DFT results

Compound & Symmetry & Theory & Single-crystal elastic constant C33 [GPa] & Single-crystal elastic constant C44 [GPa] & Single-crystal elastic constant C66 [GPa] & measured \\
\hline
body-centered orthorhombic beryllium hydride & - & PBE & 88.2 & 31.2 & 22.6 & - \\
dinickel silicide & Pnma, No. 62 & AM05 & 367 & 67.9 & 76.7 & - \\
Pb3Bi2S6 (lead bismuth sulfide) & Cmcm, No. 63 & OFR2 & 93.4 & 2.2 & 38.9 & - \\
cubic aluminum arsenide & - & B3LYP & 112 & 58.3 & 58.3 & C44 = 59.4 GPa (cubic, 298 K) \\
tetragonal thallium indium diselenide & - & r2SCAN+rVV10 & 85.8 & 14.3 & 13.2 & C33 = 83.54 GPa (single crystal, ultrasonic pulse-echo overlap), C44 = 11.88 GPa (single crystal, ultrasonic pulse-echo overlap), C66 = 11.24 GPa (single crystal, ultrasonic pulse-echo overlap) \\
bismuthinite (bismuth sulfide) & - & r2SCAN+rVV10 & 68.7 & 33.7 & 7.2 & - \\
barium magnesium fluoride & Cmc2_1, No. 36 & revPBE & 86.3 & 15.4 & 25.8 & - \\
B1 titanium carbide & - & r2SCANh & 545 & 202 & 202 & C44 = 175 GPa (cubic, single crystal, 298 K) \\
hexagonal close-packed osmium & - & RPBE & 798 & 249 & 249 & C33 = 819.9 GPa (single crystal, 300 K), C44 = 259.2 GPa (single crystal, 300 K), C66 = 268 GPa (single crystal) \\
CaCu5-type lanthanum pentanickel & P6/mmm, No. 191 & revPBE & 244 & 59.0 & 45.3 & C33 = 230 GPa (hexagonal), C44 = 59.9 GPa (hexagonal) \\
α-silver gallium oxide & R-3m, No. 166 & rVV10 & 386 & 15.6 & 69.7 & - \\
lead germanate & P3, No. 143 & BEEF-vdW & 65.6 & 16.8 & 18.7 & C33 = 94.2 GPa (298 K, ultrasonic), C44 = 22.4 GPa (298 K, ultrasonic pulse superposition), C66 = 21.1 GPa (298 K, ultrasonic) \\
fcc strontium & - & BLYP & 13.6 & 12.8 & 12.8 & C44 = 9.9 GPa (from measured phonon spectra) \\
zirconium silicate & I4_1/amd, No. 141 & vdW-DF-cx & 460 & 105 & 45.8 & C33 = 490 GPa (zircon, single crystal, set iii of three), C44 = 113.6 GPa (zircon), C66 = 49 GPa (single crystal, 295 K, adiabatic) \\
thorium dioxide & Fm-3m, No. 225 & r²SCAN & 372 & 75.9 & 75.9 & C44 = 79.7 GPa (fluorite, single crystal) \\
Fe2SiO4 & Pnma & PBE+U & 234 & 25.9 & 8.4 & - \\